| formula | space group | case | theory | remark | result | experiment |
|---|---|---|---|---|---|---|
| aluminium sulfide (Al₂S₃) | #36 | - | PET-OMat-S+D3(BJ) (machine-learned potential) | - | volume 19.2 Å³/atom | - |
| Cu₂Ag₂Co | #139 | - | r²SCAN | - | lattice constant a 2.771 Å; lattice constant c 18.03 Å; density 9.634 g/cm³; mean distance to the nearest neighbour 2.578 Å; shortest distance between two atoms 2.487 Å | - |
| InRuLa | #157 | neutral In on the Ru site (next to 6 In and 3 La), pure-element reservoirs, 27-atom supercell | r²SCAN+SOC | - | formation energy -0.37 eV | - |
| Mo₃B₂ | #127 | - | PBEsol+SOC | - | density of states within about 0.4 eV of the Fermi level 0.517 states/eV per atom | - |
| zinc cyanamide (ZnCN₂) | #5 | Se incorporated on the N sublattice, 1 out of 16 | RS-DDH | - | computed widest gap near the Fermi level 3.198 eV; computed gap between filled and empty levels 3.198 eV; net spin moment of the cell 1 μB; largest spin moment on one atom 0.162 μB | undoped ZnCN2 (I-42d): band gap = 4.32 eV (indirect gap) |
| Ir₄PdTi₁₁ | #71 | close dopant pair | HSEsol | doubtful: it includes the strain energy of another functional's geometry | interaction energy of the pair (negative for attraction) 1.005 eV | - |
| Sc3Ni8In | R3m | neutral Ni vacancy (site 1 of 4), 36-atom cell | GGA-PBEsol | doubtful: it relaxed to a cell whose proportions differ from the given one's by over 8% | density of states within about 0.4 eV of the Fermi level 0.823 states/eV per atom | - |
| (1 0 0) Au₂Pd₆Zr surface | #12 | slab thickness = 12.6 Å | r²SCAN | - | density of states within about 0.2 eV of the Fermi level 0.499 states/eV per atom | - |